Simulation summary

Ga₂AlP₂Sb (space group P3m1), at 3 gigapascals by PBEsol => mean atomic volume 22 Å³/atom
Cu3N (space group Pm-3m), +1.5% biaxial strain in the (001) plane by PBEsol+U => mean atomic volume 14 Å³/atom; vs experiment: unstrained Cu3N (Pm-3m): volume 13.87 Å³/atom (diffraction)
CaPtGa (space group P6₃/mmc) by PBEsol => mean atomic volume 20 Å³/atom; vs experiment: CaPtGa (Pnma): volume 20.14 Å³/atom (diffraction)
CuNi₄Zn₅ (space group P4/mmm) by MACE-MPA-0 (machine-learned potential) => mean atomic volume 12 Å³/atom
GaAl₃N₂P₂ (space group Cmm2) by HSE06 => mean atomic volume 15 Å³/atom
MoWFe₆Si₄ (space group I4/mmm) by MS-B86bl => mean atomic volume 11 Å³/atom
Ca₄Ag₃AuAs₄ (space group Imm2) by HSE06 => mean atomic volume 23 Å³/atom
FeAu7 (space group Fm-3m) by EAM (force field) (remark: not the ground state) => mean atomic volume 16 Å³/atom
Hf₂NbTiN₄ (space group Pmm2) by PBEsol => mean atomic volume 11 Å³/atom
PbCl₄ (space group C2/c), at 4.5 gigapascals by PBEsol+D3(BJ) => mean atomic volume 23 Å³/atom; vs experiment: PbCl4 (C2/c) at ambient pressure: volume 30.40 Å³/atom (150 K, diffraction)
Ni₆AlSi (space group P4/mmm) by LDA => mean atomic volume 10 Å³/atom
YPtP₂ (space group I4̄m2) by WC => mean atomic volume 18 Å³/atom
Pb4S3Se (space group C2/m) by HSE06 => mean atomic volume 27 Å³/atom
TeBr₃ (space group Cm) by optB88-vdW => mean atomic volume 35 Å³/atom
ScAuSe₂ (space group R3m) by r2SCAN => mean atomic volume 24 Å³/atom
MgMnGe (space group P4/nmm) by r2SCAN => mean atomic volume 18 Å³/atom; vs experiment: volume 17.21 Å³/atom (diffraction)